## InNbO₄ (space group Cmcm)
r²SCAN results
calculated band-gap energy: 3.9 eV

## FrIn2Cl3 (space group I4/mmm)
GGA-PBEsol results
cell volume per atom: 36 Å3/atom

## ZnSb₂S (space group R3m)
PBEsol+D3 results
remark: without LO-TO splitting
highest-frequency Γ mode without LO–TO splitting: 304 cm^-1

## IrSnTe₄ (space group C2/m), +4.5% uniaxial deformation along [001], cell otherwise fixed
rev-vdW-DF2 results
N(E) within ~0.2 eV of E_F: 0.494 states/eV per atom

## CuAgB2S2Se2 (space group C2), +1.6% biaxial strain in the (010) plane, other dimensions held
HLE17 results
calculated band-gap energy: 2.6 eV

## PtNi₂Ga (space group I4̄m2)
HSE results
remark: doubtful
cell volume per atom: 13 Å3/atom

## Ca2Ag (space group I4/mmm)
PET-OMAD-S (machine-learned potential) results
compression modulus: 28 GPa

## Fe₂Pt₃Co (space group C2/m)
rev-vdW-DF2 results
remark: doubtful: it includes the strain energy of another functional's geometry
formation energy per atom: -0.2 eV/atom

## CdSiO₃ (space group Ibam)
MACE-MPA-0 (machine-learned potential) results
cell volume per atom: 15 Å3/atom
observed: CdSiO3 (P21/c): volume = 12.62 Å³/atom (293 K, diffraction)

## hexagonal Al₄SiC₄, ε_[112̄0] = +1.5%, uniaxial
r2SCAN+D3(BJ)-ATM results
static dielectric constant ε_0: 15

## AuInTe₄ (space group C2/m), (001) in-plane biaxial strain of +1.5%
LDA results
calculated band-gap energy: 0.0 eV

## ZnRhF6 (space group R-3)
PET-OMat-S (machine-learned potential) results
cell volume per atom: 13 Å3/atom